Computed values

* valentinite (Sb2O3), ε_biax = -0.5% in the (010) plane: PBEsol volume 16.3 A^3/atom; vs experiment: unstrained Sb2O3 (Pccn): volume 16.56 Å³/atom (diffraction)
* Si2GeSn in P-4m2, -3% uniaxial strain along [001], other dimensions held: r2SCAN strain energy 8.707 meV per atom, σ (uniaxial, tension positive) -3.841 GPa
* wurtzite CdSe: PET-OMat-S (machine-learned potential) volume 29.9 A^3/atom; vs experiment: volume 28.05 Å³/atom (diffraction)
* ZrCe3O8 in C2/m: SevenNet-l3i5 (machine-learned potential) lowest ω_opt(Γ) (< 0 if imaginary) 37.85 cm⁻¹